DFT results

When BaCdBiH (P4/nmm) (on the lattice of BaCdBiF) is calculated with hybrid DFT (HSE06), the calculated band gap is 0.7 eV. When NpS (Fm-3m) is calculated with DFT (PBEsol), the elastic constant C12 is 5.49 GPa, the elastic constant C44 is 23.14 GPa, the largest spin moment on one atom is 3.268 μB, the Poisson's ratio (Hill average) is 0.280, the longitudinal speed of sound in a polycrystal is 3.980 km/s and the transverse speed of sound in a polycrystal is 2.200 km/s. In experiments on it, the ordered moment is 0.9 μB (NaCl type, for Np). We ran DFT (PBEsol) on TlSe-type In0.5Ga0.5Se and found that its volume is 25 Å³/atom. When CHfN3Ti3 (P4/mmm, no. 123) (ε_[110] = +4.5%, uniaxial) is calculated with PET-OMat-S (machine-learned potential), the volume is 11 Å³/atom. We ran DFT (r2SCAN) on AgSn (Pm-3m, no. 221) and found that its lattice constant a is 3.535 Å, its density is 8.518 g/cm³, its mean distance to the nearest neighbour is 3.061 Å and its shortest distance from Sn to another atom is 3.061 Å. We ran DFT (r2SCAN) on Ag3Co2Ti3 (R-3m, no. 166) (remark: doubtful: a missing or small moment may come from starting with too little spin, or none) and found that its formation energy is 0.3 eV/atom. When La2Au6In (Fm-3m) is calculated with DFT (r2SCAN), the volume is 23 Å³/atom. When FeSn (P6/mmm, no. 191) is calculated with DFT (PBEsol), the density of states within about 0.2 eV of the Fermi level is 0.886 states/eV per atom, the spin polarisation near the Fermi level is -22.12 %, the largest spin moment on one atom is 1.788 μB and the orbital moment of the most magnetic element is 0.057 μB. Experimentally, it has an ordered moment of 1.85 μB (hexagonal kagome (CoSn type), for Fe, 100 K). We ran DFT (r2SCAN) on TiS (P-6m2) and found that its lattice constant a is 3.267 Å, its lattice constant c is 3.216 Å, its density is 4.465 g/cm³, its mean distance to the nearest neighbour is 2.479 Å, its shortest distance from S to its first shell of neighbours is 2.479 Å and its longest distance from S to its first shell of neighbours is 2.479 Å. Experimentally, it has a = 3.287, c = 3.21 Å (powder). Experimentally, TiS (P63/mmc) has a density of 4.57 g/cm³ (x-ray). We ran AM05 on In3Al2N3As2 (Cm) and found that its calculated band gap is 0.0 eV. We ran DFT (r2SCAN) on LuNiZn4 (F-43m, no. 216) and found that its density is 9.079 g/cm³, its mean distance to the nearest neighbour is 2.653 Å, its lattice constant a is 7.129 Å and its mean distance from the Ni site to its 16 nearest neighbours is 2.987 Å. We ran LAK on Ti3Cu4 (I4/mmm) and found that its net magnetic moment is 0.1 μB/atom.